PBEsol predicts that the (010) TiW surface in #65 (11.3 Å thick layer) has a DOS within ~0.2 eV of E<sub>F</sub> of 1.373 states/eV per atom.

PBEsol predicts that the (11-20) K<sub>4</sub>ZnPAs surface in #160 (5.6 Å thick layer) has a CBM depth below vacuum of 1.5 eV.

PBEsol gives ordered ScAl<sub>0.5</sub>Ga<sub>0.5</sub>O<sub>3</sub> in #146 an atomic volume of 10 A^3/atom.

MACE-MPA-0 (machine-learned potential) predicts that RuIr in #59 has an atomic volume of 14 A^3/atom.

PBE predicts that Ga<sub>5</sub>AlAs<sub>6</sub> in #8 has a theoretical E<sub>g</sub> of 0.4 eV.

PBE gives PtPdCo<sub>2</sub>Si<sub>2</sub>Ge<sub>2</sub> in #6 a mean interatomic distance between silicon and its 6 nearest neighbouring atoms of 2.462 Å and a mean interatomic distance between germanium and its 6 nearest neighbouring atoms of 2.470 Å.

ADP (force field) gives ZrNb3 in Cmmm (remark: doubtful: it relaxed to a cell whose proportions differ from the given one's by over 8%) an atomic volume of 19 A^3/atom.

MEAM (force field) predicts that Li<sub>7</sub>Mg in #229 has an isotropic shear modulus μ (Hill approximation) of 3.16 GPa, a Hill-averaged Young's modulus of 8.41 GPa, a C11 of 9.64 GPa, a C12 of 7.59 GPa, a C44 of 6.40 GPa and a max. Γ phonon freq. (computed cell) of 253.8 1/cm.

PBE predicts that the (0001) α2-Ti<sub>3</sub>Al surface (11.5 Å thick layer) has a WF of 4.3 eV.

r²SCAN+D3(BJ) predicts that P substituting for S (site 1 of 3) in Sn4S3Se5 in Pm (1 in 6) (remark: doubtful) has a substitutional energy of 2.1 eV.

LDA predicts that the (11-20) InGaNSb surface in #160 (7.8 Å thick layer) has a CBM depth below vacuum of 4.5 eV.

SCAN predicts that the (100) facet of stishovite (SiO<sub>2</sub>) (16.9 Å thick layer) has an ionization energy of 9.0 eV. Experimentally, SiO2 (amorphous) has an ionisation energy of 9.4 eV.

PBEsol gives a neutral cerium vacancy (V_{Ce}) in Mn2CeGe2 in No. 139 (periodic cell with 25 atoms) (remark: doubtful: the result may have an error that comes from the set-up or the analysis) a mean outward displacement of first-shell atoms from the defect site of -0.010 Å.

PBEsol gives Ni<sub>5</sub>Al<sub>3</sub> in #65 (biaxially strained by -2% in the (001) plane (tetragonal {110})) a DOS within ~0.4 eV of E<sub>F</sub> of 0.457 states/eV per atom.

PBE gives orthorhombic SrSnO<sub>3</sub> in #62 an atomic volume of 14 A^3/atom. Experimentally, it has a volume of 13.07 Å³/atom (diffraction).

MEAM (force field) gives a neutral yttrium self-interstitial in hcp Y in #194 (pure-element reservoirs, 36-atom supercell) a formation enthalpy of 3.5 eV.

r²SCAN gives MgGeN<sub>2</sub> in #156 a theoretical largest energy gap near the Fermi level of 0.634 eV and a theoretical occupied-unoccupied gap of 0.634 eV. In the lab, MgGeN2 (Pna21) shows a band gap of 4.28 eV (film, optical transmittance).

PBE gives the (001) Ti<sub>2</sub>NbN<sub>3</sub> surface in #139 (12.9 Å thick layer) a DOS within ~0.2 eV of E<sub>F</sub> of 0.487 states/eV per atom.

PBE+D3(BJ) gives a two-dimensional structure of 24H-CdI<sub>2</sub> (number of layers: 1) a cleaving energy of 0.2 J/m^2.

PBEsol gives the (001) surface of NaH in Fm-3m (21.6 Å film) an ionization energy of 4.2 eV.

SevenNet-0 (machine-learned potential) gives ordered CuGa<sub>0.5</sub>Al<sub>0.5</sub>O<sub>2</sub> in #58 a bulk modulus B of 163 GPa.

r²SCAN+D3(BJ) predicts that a sheet of Bi2Te2Se in R-3m (1 layer) has a CBM depth below vacuum of 4.4 eV.

LDA gives a neutral C-on-Si antisite (site 5 of 5) in Si5C3Ge2 in R3m (30-atom cell, from the pure elements) a formation enthalpy of 4.2 eV.

PBEsol predicts that the (001) surface of C54 TiSi2 in Fddd (4.3 Å film) has a DOS within ~0.2 eV of E<sub>F</sub> of 0.795 states/eV per atom.

PBE predicts that the (010) ordered Zr<sub>0.5</sub>Ti<sub>0.5</sub>C surface in #59 (4.5 Å thick layer) has a theoretical E<sub>g</sub> of 0.0 eV.

PBEsol predicts that the (111) L12 PtNi<sub>3</sub> surface in #221 (6.2 Å thick layer) has a theoretical E<sub>g</sub> of 0.0 eV.

r²SCANh predicts that LaScBiAlO<sub>6</sub> in #146 (remark: doubtful: it includes the strain energy of another functional's geometry) has a mixing enthalpy with respect to R3 Sc<sub>2</sub>BiAlO<sub>6</sub> and R3 La<sub>2</sub>BiAlO<sub>6</sub> of 51.04 meV per atom.

PBEsol predicts that the (001) surface of InAs in Pa-3 (11.1 Å film) has a surface formation energy of 0.4 J/m^2. Experiment gives InAs (F-43m) a surface energy of 0.43 J/m² (single crystal, (110) face, indentation).

PBE gives the (001) Ru<sub>2</sub>Ni<sub>2</sub>Cu surface in #12 (5.4 Å thick layer) (remark: doubtful: it includes the strain energy of another functional's geometry) a surface formation energy of 3.1 J/m^2.

PBEsol gives In3GaTe3Se in Immm a DOS within ~0.4 eV of E<sub>F</sub> of 0.389 states/eV per atom.

PET-OMAD-S (machine-learned potential) gives Y<sub>3</sub>Sc<sub>4</sub>N<sub>7</sub> in #12 an atomic volume of 12 A^3/atom.

HSE06 predicts that a two-dimensional structure of BiSb<sub>3</sub>Se<sub>2</sub>Te<sub>4</sub> in #8 (3-layer) has a theoretical minimum direct band gap of 0.500 eV.